| Formula | Symmetry | System | Theory | Remark | Result | experiment |
|---|---|---|---|---|---|---|
| CsAlBr4(001) surface | No. 62 | 10.3 Å thick film | PBE | - | E_vac − E_VBM 6.97 eV | - |
| 1T-HfSe2 | No. 164 | 2D sheet, 1L | r2SCAN+D3(BJ) | - | mean nearest-neighbor separation 2.666 Å; z_max − z_min of the atomic positions 3.106 Å; unit cell dimension a 3.752 Å | - |
| TiWRh2 | P4/mmm | (110) surface, 7.9 Å film | rev-vdW-DF2 | - | work function 4.50 eV | - |
| Sc2Se2Te | No. 160 | phosphorus-on-selenium substitution (3-fold site), 7.14% P doping, -1% biaxial strain in the (0001) plane | PBE+D3(BJ) | - | unit cell dimension a 3.841 Å; c-axis lattice parameter 28.46 Å; average distance from the impurity site to the 3 nearest atoms 2.476 Å; relative change in volume per atom -0.249 % | - |
| CaMg3F8 | No. 71 | - | PET-MAD-S 1.6+D3(BJ) (machine-learned potential) | - | volume per atom 11.9 Å³/atom | - |
| Pt2GeSi(010) surface | No. 11 | 5.5 Å thick film | PBE | - | mean nearest-neighbor separation 2.430 Å; z_max − z_min of the slab's atomic positions 3.846 Å; minimum atomic pair distance r_min 2.383 Å | - |
| GaVGe2 | No. 156 | - | PBEsol | - | ΔH_f 0.11 eV atom⁻¹ | - |
| NaLiTaNbO6 | No. 146 | - | HSE06@PBE | - | computed largest spacing between adjacent energy levels near the Fermi level 6.152 eV; computed energy gap between occupied and unoccupied states 6.152 eV | - |
| GeSi3(110) surface | No. 63 | 12.7 Å film with H-terminated surfaces | r2SCAN | - | E_vac − E_VBM 4.80 eV | - |
| Cd2SnGeO6 | No. 146 | neutral germanium monovacancy, supercell size: 40 atoms | r2SCAN | - | net spin magnetisation per cell 4 Bohr magnetons; largest local spin magnetic moment μ_spin 0.505 Bohr magnetons | - |
| KHg2(100) surface | No. 74 | 10.2 Å thick film | BLYP | - | work function 2.75 eV | - |
| WP2 | P-6m2 | - | PET-OMat-S (machine-learned potential) | - | shear modulus (VRH average) 63.76 GPa; E_VRH 161.2 GPa; Poisson's ratio ν_H in the Hill approximation 0.264; longitudinal sound speed in the polycrystalline material 4.956 km s⁻¹; aggregate shear-wave velocity V_S 2.807 km s⁻¹; elastic-constant Debye temperature T_D 362.8 K | WP2 (orthorhombic Cmc2_1, Cmc21): Debye temperature 564 K (single crystal, calorimetric, heat capacity) |
| NbC | No. 139 | - | PET-MAD-S 1.6 (machine-learned potential) | - | volume per atom 11.4 Å³/atom | NbC (Fm-3m): volume 11.16 Å³/atom (diffraction) |
| Bi2FeAlO6 | R3 | - | PBE | not the ground state | largest local spin magnetic moment μ_spin 3.898 Bohr magnetons | - |
| ScAu2(100) surface | No. 139 | 5.3 Å thick film | PBEsol | - | surface energy γ 1.82 J/m^2 | - |
| WMoSe4 | No. 51 | 2D sheet, 1L | optB88-vdW | - | orientationally averaged effective hole mass (harmonic average) 0.556 m0 | - |
| GaAlNP | P3m1 | - | SevenNet-l3i5 (machine-learned potential) | without LO-TO splitting | ω_max(Γ) 498 cm⁻¹ | - |
| GdScSi2 | Amm2 | (010) surface, 12.5 Å film | r2SCAN | - | net magnetic moment μ 2.00 Bohr magnetons per atom | - |
| Fe3Ni | Cmmm | - | PBEsol | - | mean Fermi speed 2.871 10⁵ m/s; largest local spin magnetic moment μ_spin 2.494 Bohr magnetons | - |
| HfZrO4(010) surface | No. 65 | 6.9 Å thick film | PBE | - | surface energy γ 0.72 J/m^2 | - |
| NbSe2Br2 | P-1 | - | PBEsol | - | electron effective mass 1.17 m0 | - |
| Ba2As2Se5 | No. 4 | neutral arsenic monovacancy (site 4 of 4), relative to the pure elements, supercell of 36 atoms | PBE | - | defect formation enthalpy ΔH_f 1.38 eV | - |
| InScN2(11-20) surface | No. 156 | 3.5 Å thick film | PET-OMAD-S (machine-learned potential) | - | surface energy γ 1.38 J/m^2 | - |
| SiGe7 | No. 25 | neutral germanium self-interstitial, Si-rich limit, 32-atom supercell | rSCAN | doubtful: it includes the strain energy of another functional's geometry | defect formation enthalpy ΔH_f 4.05 eV | - |